compound	symmetry	system	functional	volume [Å³/atom]	lab value
ordered Ba₀.₅Sr₀.₅TiO₃	Fm3̄m, cubic	-	PBE	12.7	-
Pd	Fm-3m	-	TPSS	14.9	volume 14.71 Å³/atom (diffraction)
AlLu₂ScO₆	R3, rhombohedral	-	WC	11.7	-
ordered Ba₀.₅Sr₀.₅ZrO₃	Imm2, orthorhombic	under uniaxial strain of +2.4% in the [001] direction	r2SCAN	14.6	-
MnCoNi6	P4/mmm	-2% uniaxial strain along [110]	PET-OMat-S (machine-learned potential)	11.0	-
SnCdSe₂	P4/nmm, tetragonal	-	LDA	25.1	-
Al3AgSn	Cm	-	PBEsol	18.6	-
PtHfSe₄	P2/m, monoclinic	-	PBE+D3(BJ)	22.4	-
hcp Mg	P6₃/mmc, hexagonal	-	PBE	22.9	volume 23.79 Å³/atom (diffraction)
SnSi9	R3m	-	WC	21.6	-
Pt₅V₃C₂	P4/mbm, tetragonal	-	PBE	13.6	-
Nb₃Ti₃C₄	P3m1, trigonal	-	LDA	12.2	-